Mg2Ge2As3P (C2); DFT (r2SCAN); root-mean-square displacement of Mg along one axis at 298 K: 0.114 Å; root-mean-square displacement of Ge along one axis at 298 K: 0.092 Å; root-mean-square displacement of As along one axis at 298 K: 0.097 Å; root-mean-square displacement of P along one axis at 298 K: 0.095 Å
LaHfZrIr2 (I-4m2), 193Ir Mössbauer spectrum; DFT (r2SCAN); Ir Mössbauer ΔEQ: -3.14 mm/s; Vzz(Ir): -20.3 ×10²¹ V/m²; electric field gradient asymmetry η at the iridium nucleus: 0.12
CrNi7 (P4/mmm); DFT (r2SCAN); lowest volume plasmon energy Ep: 11.23 eV
La2IrZn2 (C2/m), 193Ir Mössbauer spectrum; DFT (r2SCAN); Ir Mössbauer ΔEQ: -3.91 mm/s; Vzz(Ir): -25.2 ×10²¹ V/m²; electric field gradient asymmetry η at the iridium nucleus: 0.22
TaRuPdPt (Pmmm); DFT (r2SCAN); Vzz(Pt): 8.27 ×10²¹ V/m²; electric field gradient asymmetry η at the platinum nucleus: 0.24
Ca3CrN4 (Pnma); r2SCAN+SOC; intrinsic Seebeck coefficient along the a axis at 900 K: 13 uV/K
BaCu2GeS4 (P3121); GW (G0W0 from r2SCAN); calculated Eg (direct): 2.41 eV; calculated electronic band gap Eg with SOC included: 2.39 eV; calculated SOC-corrected minimum direct gap: 2.39 eV; vs experimental value: band gap = 2.47 eV (powder)
interface between Au(001) and LaGaO3(010) (orthorhombic perovskite type); r2SCAN+rVV10 with HSE06 band edges; barrier height ΦBn: 2.65 eV
thallic fluoride (TlF3) (Pnma), p-type transport; HSE06+SOC (remark: The holes are so heavy that they may hop rather than move in bands, which the calculation assumes); S at carrier concentration 1e+18 cm⁻³ and T = 900 K: 936 uV/K; S at carrier concentration 1e+19 cm⁻³ and T = 900 K: 738 uV/K; S at carrier concentration 1e+20 cm⁻³ and T = 900 K: 539 uV/K; S at carrier concentration 1e+21 cm⁻³ and T = 900 K: 341 uV/K
příbramite (CuSbSe2) (Pnma); r2SCAN+SOC (remark: The undoped crystal's own electrons and holes change the coefficient by 10 μV/K or more up to 10¹⁸ per cm³ at 600 K and up to 10²⁰ at 900 K, and the second set's often at heavier doping and lower temperature too. Those values, of which some even have their sign reversed, hang on the gap, and on giving electrons and holes the same relaxation time. r2SCAN usually makes a gap too narrow); undoped Seebeck coefficient at 300 K in the density-of-states scattering model: -918 uV/K
MgSiAs2(101) deposited on ZnSnP2(101), lattice match 2; r2SCAN+rVV10 (remark: not checked against measurements); band offset VBM(MgSiAs2) − VBM(ZnSnP2): -0.20 eV; band offset CBM(MgSiAs2) − CBM(ZnSnP2): -0.04 eV
Co5GaS8 (F-43m); DFT (r2SCAN); magnetic moment: 0.00 μB per atom
La3Mg3Ir2In (P-62m); DFT (r2SCAN); electric field gradient asymmetry η at the lanthanum nucleus: 0.11
Al0.0625Ga0.9375Sb/In0.4375Ga0.5625P0.3125Sb0.6875 on GaSb(001); HSE06+SOC; band offset CBM(In0.4375Ga0.5625P0.3125Sb0.6875) − CBM(Al0.0625Ga0.9375Sb): -0.257 eV; calculated band gap Eg of In0.4375Ga0.5625P0.3125Sb0.6875: 0.467 eV
Zr2IrGa2 (P4/mbm), Mössbauer hyperfine parameters of 193Ir; DFT (r2SCAN); Ir Mössbauer ΔEQ: 2.30 mm/s; Vzz(Ir): 14.9 ×10²¹ V/m²; electric field gradient asymmetry η at the iridium nucleus: 0.00
FeScF6 (R-3); r2SCAN+SOC; orbital moment per Fe atom (M ∥ c): 0.010 μ_B; orbital contribution to the Fe magnetic moment with spins oriented along the a axis: 0.011 μ_B
NpSe2S (P21/m); r2SCAN+rVV10 shifted to the HSE06 gap; photon energy at which the direct absorption coefficient reaches 10 μm⁻¹: 2.14 eV
Sc2IrGa5 (I4/mmm); DFT (r2SCAN); magnitude of the Ir quadrupole coupling constant: 65.8 MHz; highest NQR transition frequency for Ir: 32.9 MHz
Bi2Ge2S5 (P-3m1); HSE06+SOC; intrinsic Seebeck coefficient at 300 K: 40 uV/K; intrinsic Seebeck coefficient at 900 K: 43 uV/K
Hf2Rh2Au (P4/mbm); DFT (r2SCAN); Vzz(Au): 34.4 ×10²¹ V/m²; electric field gradient asymmetry η at the gold nucleus: 0.00; magnitude of the Au quadrupole coupling constant: 455 MHz; highest NQR transition frequency for Au: 227 MHz
Pd3S(001)/Ca2Ga2O5(010) interface; r2SCAN+rVV10 (remark: this method failed a lab check: work of separation); separation work: 1.19 J/m2
Ca2ZrSnN4 (P2/m); DFT (r2SCAN); polaron mass for holes: 0.82 m_e
amorphous O71.43Ta28.57, substitutional Ag on the Ta site (AgTa), mean across sites; hybrid DFT (HSE06) (remark: this method failed its lab check; a learned potential made the glass; only 3 of 6 sites gave a value); effective correlation energy U_eff at q = -3: 0.45 eV
Co3O2F4 (P21/c); r2SCAN+U; Nc at 300 K: 1.8e+21 per cm³
Nb2Co2Zn (P4/mbm); DFT (r2SCAN) (remark: The state that began with all its spins parallel has moments of quite other sizes, and lies 31 meV per spin above this order in r2SCAN, which is far less than in the model. So its spins don't follow the model, and none of these values can be relied on); Curie–Weiss temperature: -205 K; magnon band width: 546 meV; maximum magnon propagation speed: 180 km/s; lowest magnon propagation speed: 62 km/s
indium antimonate (InSbO4) (P21/c), Sb on the In site (SbIn), in the growth regime where the defect forms most readily; r2SCAN with HSE06 band edges (remark: further charges may be stable); E_form at the VBM (q = 0): 0.64 eV
Ag2Cr2PS6 (C2/m); r2SCAN+SOC; m_orb(Cr) for M ∥ b: -0.018 μ_B; Cr orbital magnetic moment (spin quantization axis along [1 0 −0.12]): -0.016 μ_B
NaVO2F2 (P21), substitutional Si on the vanadium site (Si_V); r2SCAN with HSE06 band edges; (+2/+1) level relative to the valence band maximum: 1.55 eV; (+2/+1) level's depth below the conduction band minimum: 2.31 eV
Ca2Ge (Pnma), B on Ge's site; hybrid DFT (HSE06); acceptor ionization energy (0/-1): 0.33 eV; (0/-1) level's depth below the conduction band minimum: 0.41 eV
amorphous Ni64Zr20Ta16 (at.%); DFT (r2SCAN) (remark: a learned potential made the glass; the density missed its lab check); Young's modulus: 120.311 GPa; mean coordination by solid-angle shells: 11.920; mean bond length by solid-angle shells: 2.691 Å
Sr2InTaO6 (I4/m), electron carriers; HSE06+SOC; S at carrier concentration 1e+18 cm⁻³ and T = 900 K: -700 uV/K; S at carrier concentration 1e+19 cm⁻³ and T = 900 K: -502 uV/K; S at carrier concentration 1e+20 cm⁻³ and T = 900 K: -309 uV/K; S at carrier concentration 1e+21 cm⁻³ and T = 900 K: -150 uV/K
Ta2AuAl3 (P63/mmc); DFT (r2SCAN); magnitude of the Au quadrupole coupling constant: 76.9 MHz; highest NQR transition frequency for Au: 38.5 MHz; electric field gradient asymmetry η at the aluminum nucleus: 0.36